Simulation summary

[r2SCAN] Al2GaB2N5 (space group #44), under 2 GPa pressure: volume = 9 Å³ per atom
[mBEEF] MgCd2S2Te (space group #44): volume = 28 Å³ per atom
[LDA] Al3B2As5 (space group Imm2): volume = 18 Å³ per atom
[r2SCAN] Mg3Nb2O8 (space group R-3m): volume = 12 Å³ per atom
[HSE06] Bi4LuYLi6 (space group #12): volume = 22 Å³ per atom
[optB88-vdW] SnHgAg2S2Se2 (space group #42): volume = 28 Å³ per atom
[LDA] Al3PtMg3Si2 (space group #189): volume = 17 Å³ per atom
[HSE06] Co2ZrP2 (space group #164), under uniaxial strain of +2% in the [11-20] direction: volume = 14 Å³ per atom
[r2SCAN+D4] Zn3Ca2S4Se (space group #119): volume = 24 Å³ per atom
[PET-OMAD-S (machine-learned potential)] PdIn2 (space group Fm-3m): volume = 21 Å³ per atom
[HSE06] MgLaZn2In (space group F222): volume = 23 Å³ per atom
[r2SCAN+D3(BJ)] Zr2HfS2Se4 (space group #156), -0.75% biaxial strain parallel to (0001): volume = 24 Å³ per atom
[MACE-MPA-0 (machine-learned potential)] AlInLi2Se4 (space group #82): volume = 25 Å³ per atom
[PBEsol] ScAlN2 (space group P3m1), at 2.5 GPa: volume = 12 Å³ per atom
[HSE06] Ga2CO (space group #115): volume = 12 Å³ per atom
[WC] AlGaIn2P4 (space group #156): volume = 23 Å³ per atom
[r2SCAN] yttrium sulfide (Y2S3) (space group #70): volume = 26 Å³ per atom [measured: Y2S3 (P21/m): volume = 23.57 Å³/atom (293 K, diffraction)]
[HISS] Sr3Ba3As4P2 (space group #189): volume = 32 Å³ per atom
[MACE-MPA-0 (machine-learned potential)] ZnRuCa2O6 (space group #87): volume = 12 Å³ per atom
[PET-OMAD-S (machine-learned potential)] rock salt indium phosphide: volume = 20 Å³ per atom [measured: InP (F-43m): volume = 25.41 Å³/atom (diffraction)]
[rVV10] MoZrS3Te (space group #156): volume = 22 Å³ per atom
[BLYP] lead zirconate (PbZrO3) (space group #11), under 16 GPa pressure: volume = 13 Å³ per atom [measured: PbZrO3 (Pbam) at ambient pressure: volume = 14.27 Å³/atom (100 K, diffraction)]
[PET-OMat-S (machine-learned potential)] In2AgBaGe (space group #44): volume = 27 Å³ per atom
[MACE-MPA-0 (machine-learned potential)] PtK2S2 (space group #36), under 2 GPa pressure: volume = 24 Å³ per atom [measured: PtK2S2 (Immm) at ambient pressure: volume = 23.82 Å³/atom (diffraction)]
[r2SCAN] Ga3AlSc4 (space group #8), under 10 GPa pressure: volume = 18 Å³ per atom
[PET-OMat-S (machine-learned potential)] Ba5Mg (space group P4/mmm): volume = 58 Å³ per atom
[LDA] Cu3Hg2S5 (space group #160): volume = 19 Å³ per atom
[GFN1-xTB (tight binding)] wurtzite GaP (space group P63mc): volume = 23 Å³ per atom [measured: GaP (F-43m): volume = 20.24 Å³/atom (diffraction)]
[r2SCAN+D3(BJ)-ATM] Ag2CaGeSi (space group #107): volume = 19 Å³ per atom
[PBEsol] EuB2 (space group I4/mmm) (remark: not the ground state): volume = 15 Å³ per atom
[r2SCAN] InYCO (space group #166): volume = 16 Å³ per atom
[PBEsol] Al5GaSbAs5 (space group #156), -1.5% biaxial strain parallel to (0001): volume = 23 Å³ per atom